DFT results

DFT (PBEsol) run on CaF2-type Ga₂Pt, uniaxial [001] strain of -1% finished: volume = 17.3 Å³ per atom; vs measured: unstrained Ga2Pt (Fm-3m): volume 17.21 Å³/atom (diffraction)
DFT (r2SCAN) run on RbKS5 (Cm), at 1.5 GPa finished: volume = 27.4 Å³ per atom
DFT (r2SCAN) run on Ca₃GeO₈SiSr (C2, No. 5) finished: max. Γ phonon freq. (computed cell) = 901.4 1/cm, enthalpy of mixing ΔH_mix from the F222 end members Sr₄SiGeO₈ and Ca₄SiGeO₈ = 3.844 meV per atom
PBEsol+D3(BJ) run on cinnabar-type HgSe (P3221), +3% biaxial strain in the (11-20) plane finished: volume = 24.6 Å³ per atom; vs measured: unstrained HgSe (F-43m): volume 28.07 Å³/atom (diffraction)
r2SCAN+D3(BJ)-ATM run on wurtzite MgSe (P6₃mc, No. 186), +1% (0001) biaxial strain finished: strain energy E_s = 1.345 meV per atom, mean in-plane stress σ_∥ (positive = tensile) = 0.823 GPa
DFT (PBEsol) run on As₄Cd₂GeSi (I4̄, No. 82) finished: volume = 24.3 Å³ per atom
DFT (PBEsol) run on Ba2Ca2SiGeTe8 (Pm) (remark: doubtful: the gap is so narrow that the bands may be inverted) finished: effective mass of electrons = 0.33 m₀
DFT (LDA) run on CoNiSb₄W₂ (P3̄m1, No. 164) finished: volume = 17.8 Å³ per atom
hybrid DFT (HSE06) run on L21 Co₂GaTa, -2.4% (001) biaxial strain finished: electronic density of states near the Fermi level (within about 0.2 eV) = 0.166 states/eV per atom, spin polarization near the Fermi level = 56.83 %, largest atomic spin magnetic moment = 1.328 Bohr magnetons, strain energy E_s = 13.76 meV per atom, mean in-plane stress σ_∥ (positive = tensile) = -7.182 GPa
hybrid DFT (HSE06) run on Hf₂O₈SiSn (Cmm2, No. 35) finished: theoretical smallest valence-to-conduction band gap at the same k-point = 4.814 eV
DFT (r2SCAN) run on RbFeSe2 (C2/c) finished: ΔH_f = -0.95 eV per atom
r2SCAN+D3(BJ) run on AlInS₂Te (Cm, No. 8) finished: ρ = 4.204 g/cm³, mean nearest-neighbor separation = 2.401 angstrom, unit-cell edge length a = 13.16 angstrom, unit cell dimension b = 3.852 angstrom, c-axis lattice parameter = 10.44 angstrom, conventional-cell β = 95.28 degrees
r2SCAN+rVV10 run on NaAgAl2S4 (I-4) finished: volume = 21.6 Å³ per atom
DFT (r2SCAN) run on AuO₂Rh (R3̄m, No. 166), lattice parameters set to AuCoO₂ values finished: mean nearest-neighbor separation = 1.976 angstrom, average distance from the Rh site to its 6 nearest neighbors = 1.971 angstrom
DFT (PBEsol) run on BiGa₂Sb (P4̄m2, No. 115), lattice parameters set to In₂SbBi values finished: electronic density of states near the Fermi level (within about 0.2 eV) = 0.129 states/eV per atom
DFT (PBEsol) run on AgCu₃ (Pmmm, No. 47) (remark: without LO-TO splitting) finished: highest Γ-point phonon frequency = 234 1/cm